Computed values

formula & space group & system & theory & average volume per atom [A^3/atom] & experiment \\
\hline
elpasolite Cs$_2$NaYBr$_6$ & - & +1.6% isotropic strain within the (001) plane & BLYP & 39.5 & unstrained Cs2NaYBr6 (Fm-3m): volume = 36.12 Å³/atom (diffraction) \\
wolframite-type FeWO$_4$ & - & +1.5% isotropic strain within the (001) plane & DFT-PBEsol & 11.0 & unstrained FeWO4 (P2/c): volume = 11.66 Å³/atom (diffraction) \\
Cr$_6$IrRh & Pm$\bar{3}$ & +2% isotropic strain within the (001) plane & DFT-PBEsol & 12.3 & - \\
Ba$_3$NiO$_4$ & R$\bar{3}$c & -0.5% isotropic strain within the (0001) plane & PET-OMat-S (machine-learned potential) & 19.1 & - \\
MnIrZn$_4$ & C2/m & +1% uniaxial deformation along [100] & SevenNet-0 (machine-learned potential) & 13.7 & - \\
BaCrS$_2$O$_8$ & R$\bar{3}$ & - & DFT-r2SCAN & 12.9 & - \\
YScN$_2$ & C2/m & - & DFT-r2SCAN & 13.1 & - \\
FeCo2Ga & Fm-3m & - & DFT-r2SCAN & 11.4 & volume = 11.80 Å³/atom (diffraction) \\
NaN$_3$ & C2/m & - & DFT-r2SCAN & 13.8 & - \\
β-SnSe & - & +1% uniaxial deformation along [001] & rev-vdW-DF2 & 26.9 & unstrained SnSe (Fm-3m): volume = 27.27 Å³/atom (diffraction) \\
HfZrO$_4$ & P4/nmm & - & SevenNet-0 (machine-learned potential) & 11.1 & - \\
GeAs2Te4 & R-3m & - & r2SCAN+rVV10 & 27.8 & - \\
cubic Pb$_2$ScNbO$_6$ & - & - & MS2 & 13.5 & - \\
Co$_3$PdGe$_4$ & C2/m & - & SevenNet-0 (machine-learned potential) & 14.0 & - \\
IrNi & I41/amd & - & DFT-PBEsol & 12.2 & - \\
Ca3YPt4 & I4/mmm & +1.5% uniaxial strain along [001] & DFT-PBEsol & 20.4 & - \\